r2SCAN predicts that ScPtSi2 (Pnma) has a volume of 17.0 Å³ per atom. ensemble Monte Carlo (on r2SCAN's valleys corrected by HSE06, with an input set by hand) predicts that CdSiN2 (Pna21) (bands: hse06, direction: fastest, kelvin: 300, field: 100, length: 50, height: 1.46) (remark: with an input chosen by hand, still rising where the simulation ends) has a maximum drift velocity of electrons of 2.43 10⁷ cm/s. r2SCAN+rVV10 gives RaY2O2 (I4/mmm) a shear modulus of 18 GPa and a Young's modulus of 47 GPa. TASK gives Ag2CdGeS4 (Pmn21) a calculated band gap of 1.93 eV. As measured, Ag2CdGeS4 (orthorhombic) has a band gap of 2.32 eV. r2SCAN+rVV10 predicts that chalcopyrite TlCuS2 has a volume of 21.9 Å³ per atom. In the lab, it shows a volume of 21.87 Å³/atom (diffraction). vdW-DF-cx predicts that Ta5Se2 (I4/mmm) has a density of 13.70 g/cm³, an energy above competing phases of 3 meV/atom and a states at Fermi level of 0.61 per eV per atom. r2SCAN predicts that ordered Mg0.2Cd0.8S (I-4) has an electron-phonon coupling λ with 0.1 holes per atom in r2SCAN of 0.23, a logarithmic mean energy of the phonons that couple with 0.1 holes per atom in r2SCAN of 9.0 meV, a superconducting temperature by anisotropic theory with 0.1 holes per atom in r2SCAN of 0.0 K and a superconducting temperature with 0.1 holes per atom in r2SCAN of 0.0 K. r2SCAN gives PdTe5 (P-3m1) a calculated band gap of 0.00 eV. r2SCAN predicts that Ba2ZnS3 (Pnma) has a lattice thermal conductivity in its best direction at 300 K by the Boltzmann equation in r2SCAN of 2.14 W/(m K). HSE06 gives Cu2MgSiTe3Se (Cm) a calculated band gap of 1.59 eV. r2SCAN gives the (010) surface of YRh3Si2 (Imma) a surface energy of 2.08 J/m². PBEsol predicts that LaNbSi3 (P63/mmc) has an energy of formation of -0.70 eV per atom. r2SCAN gives Fe6Ge2B (P-62m) an energy of formation of -0.11 eV per atom. r2SCAN predicts that TaRhSi (Pnma) has a net moment of 0.00 μB per atom. r2SCAN+rVV10 predicts that BaCu2GeSe4 (P3121) has a density of 5.51 g/cm³, an energy above competing phases of 10 meV/atom and a cohesive energy of 4.01 eV/atom. As measured, BaCu2GeSe4 (trigonal, P31) has a density of 5.451 g/cm³ (from X-ray cell). r2SCAN, from the optical spectrum predicts that V5SiB2 (I4/mcm) has a plasma energy of the free electrons of 3.04 eV. PBEsol gives Nb4CrSi3(001) (I4/mcm) (spin-restricted) a surface energy of 2.59 J/m². r2SCAN gives Y5P4Se (Immm) a volume of 23.1 Å³ per atom. r2SCAN+U predicts that trizinc divanadate (Zn3V2O8) (C2/m) has a shear modulus of 57 GPa and a Young's modulus of 150 GPa. r2SCAN predicts that Ba5GeBr5(10-2) (C2/m) has a surface energy of 0.29 J/m². r2SCAN predicts that CsNbS5(001) (P21/c) has a surface energy of 0.11 J/m². r2SCAN gives La4B2N5 (C2/m) a net moment of 0.00 μB per atom. HSEsol, of the electrons alone, at long wavelengths gives Na2CdSnS4 (I-4) a birefringence of 0.027 and a refractive index of 2.018. r2SCAN gives U2Ru3P (R-3m) a shear modulus of 63 GPa and a Young's modulus of 172 GPa. r2SCAN gives palladium(IV) oxide (PdO2) (P42/mnm) a largest atomic moment of 0.07 μB, a magnetisation of 0.06 T and a size of the spin polarisation at Fermi level of 35 %. HSE06 predicts that Gd3GaO6 (Cmc21) (remark: without scattering by spins) has a lattice thermal conductivity along a at 300 K by the Boltzmann equation in HSE06 of 4.04 W/(m K), a lattice thermal conductivity along b at 300 K by the Boltzmann equation in HSE06 of 3.16 W/(m K), a lattice thermal conductivity along c at 300 K by the Boltzmann equation in HSE06 of 5.23 W/(m K), a mean lattice thermal conductivity with one isotope of each element at 300 K by the Boltzmann equation in HSE06 of 4.16 W/(m K) and a lattice thermal conductivity in its best direction at 300 K by the Boltzmann equation in HSE06 of 5.23 W/(m K). Measurements on it find a thermal conductivity of 3.2 W/(m K) (polycrystal, 98% dense, 295 K, laser flash). G₀W₀@r2SCAN predicts that ZrTe2O8 (C2/c) has an electrons' onset of fast impact ionisation by G0W0 of 8.24 eV, a calculated band gap by G0W0, as the ionisation rates use it of 3.48 eV, a holes' onset of fast impact ionisation by G0W0 of 6.2 eV and a lifetime of electrons 15 eV above the conduction bottom by G0W0 of 2.33 fs. r2SCAN+rVV10 predicts that C6O3N6 (P21) has a bulk modulus of 11 GPa. r2SCAN gives KZnP(0001) (P63/mmc) a surface energy of 0.52 J/m². r2SCAN, on the structure from HSE06 predicts that monoclinic indium orthovanadate (C2/m) has an electronic permittivity in r2SCAN of 3.81. r2SCANh predicts that Sr2Ge3O8 (C2/m) has a volume of 12.5 Å³ per atom. vdW-DF-cx predicts that tin ditelluride (SnTe2) (P-3m1) has a net moment of 0.00 μB per atom.